Computed values

compound; symmetry; system; experimental value; theory; calculated electronic band gap [eV]
Cr3CoNiSiC; F-43m; -; -; r²SCAN; 0.0
As2TeS2; Cc; -; -; HSE; 0.9
HgV2O6; Pbcn; -; -; r2SCAN+rVV10; 2.4
V2W5Si8; Cmme; spin-unpolarized; -; r²SCAN; 0.0
Sr2LuYAl2Ti2O12; P1; -; -; r²SCAN; 3.7
FeGa3O6; C2/c; -; Ga1.5Fe0.5O3 (alloy, C2/m): band gap 2.78 eV (film, doped, optical transmission); HSE; 4.0
CaTe; P6_3/mmc; -; CaTe (Fm-3m): optical gap 4.1 eV; HSE; 2.4
V3Cr5Ag2; P4mm; -; -; r²SCAN; 0.0
SrLa2Re4O12; R3; -; -; HSE; 1.9
LiBaLaTeS2; Pnma; -; -; r²SCAN; 1.9
CaGd2O4; Fd-3m; -; -; r²SCAN; 4.3
K3NaGe2Si2; Pnma; -; -; r²SCAN; 1.6
IrZn2Sb; Cm; -; -; r2SCAN+rVV10; 0.0
CuCdSi3As5; C2221; -; -; r2SCAN+rVV10; 0.2
ZnVN2; Pna2_1; -; -; r2SCANh; 0.6
Rb2GeIr3O12; R-3m; -; -; HSE; 0.0
Ba2BiAlO6; Fm-3m; -; -; r²SCAN; 0.3
YNb3C3; P4/mmm; -; -; r²SCAN; 0.0
LaMnRuO6; P312; -; -; HSE; 2.6
Zn2TcO4; C222_1; -; -; HSE; 3.1
Cs2NaInBi2; Ibam; -; -; QSGW; 1.1
NbAsO3; C2/c; -; -; r2SCAN+rVV10; 1.4
TiFeZn; P3m1; -; -; r²SCAN; 0.0
SnTcO4; I4_1md; -; -; HSE; 2.3